{"formula": "Be₂SnSiP₄", "sg": "I4̄", "xc": "DD-RSH-CAM with spin-orbit coupling", "calculated lowest direct band-to-band transition energy minus band gap in DD-RSH-CAM [eV]": 0.22}
{"formula": "ScZr₂NbC₄", "sg": "Cmmm", "xc": "r2SCAN", "Wulff shape elongation": 1.02, "equilibrium crystal shape (ECS) flatness": 1.01, "area-weighted mean surface energy from the Wulff construction [J m⁻²]": 1.605, "formation energy of a 5 nm nanoparticle [eV atom⁻¹]": -0.675, "ECS sphericity": 0.81}
{"formula": "Hf₁₅Ge₁₆Sb", "sg": "Cm", "xc": "PBEsol", "magnetic moment per atom [Bohr magnetons per atom]": 0.0}
{"formula": "ZrPtSi", "sg": "Pnma", "xc": "r2SCAN", "ΔEf [eV atom⁻¹]": -1.2}
{"formula": "MnFe₄Ga", "sg": "P3m1", "xc": "r2SCAN", "energy above the lowest-energy combination of other phases [meV atom⁻¹]": 49, "total DOS at the Fermi energy [per eV per atom]": 0.64}
{"formula": "BaZnGe", "sg": "P6₃/mmc", "xc": "r2SCAN", "volume [Å3/atom]": 28, "observed": "volume = 27.68 Å³/atom (diffraction)"}
{"formula": "HfSnO4", "sg": "Cmmm", "xc": "derived from HSE06, and from the study of self-trapping (r²SCAN+rVV10, with the carrier's self-interaction removed), with any spin-orbit correction", "calculated bandgap with any SOC correction, minus the depth of the hole polaron level [eV]": 2.82}
{"formula": "3R-Nb₂CS₂", "xc": "r²SCAN+rVV10", "calculated E_gap [eV]": 0.0, "observed": "Nb2CS2 (MXene): band gap = 0 eV (a metal, no gap)"}
{"formula": "Ba₆CeO₈", "sg": "Fm3̄m", "xc": "HSE06", "calculated E_gap [eV]": 4.1}
{"formula": "β-dizirconium oxide phosphate", "xc": "HSE06", "calculated minimum vertical gap between the valence and conduction bands [eV]": 6.19, "calculated Eg (with SOC) [eV]": 6.06}
{"formula": "KAg₂SbS₄", "sg": "I4̄2m", "xc": "HSE06+D3", "calculated E_gap [eV]": 1.3}
{"formula": "HfZr₂C₂", "sg": "Fddd", "xc": "r2SCAN", "magnetic moment per atom [Bohr magnetons per atom]": 0.0}
{"formula": "Zn₄SeS₃", "sg": "R3m", "case": "N at an interstitial site (Nᵢ)", "xc": "the study of a defect (r²SCAN, against HSE06's band edges)", "ΔHf of the defect at EF = E_VBM + Eg/2 in its most favorable growth limit [eV]": 4.48, "formation energy of the interstitial with the Fermi level at midgap, referenced to the pure element [eV]": 3.45}
{"formula": "Cu₂Ga₂Te₃Se", "sg": "C2", "xc": "HSEsol", "magnetic moment per atom [Bohr magnetons per atom]": 0.0}
{"formula": "beta-lithium orthoarsenate", "xc": "r²SCAN+rVV10", "modulus of rigidity (G) [GPa]": 41, "modulus of elasticity in tension [GPa]": 104}
{"formula": "La2Cu5Ga3", "sg": "P4mm", "case": "(001) surface", "xc": "r2SCAN", "specific surface energy [J m⁻²]": 1.3}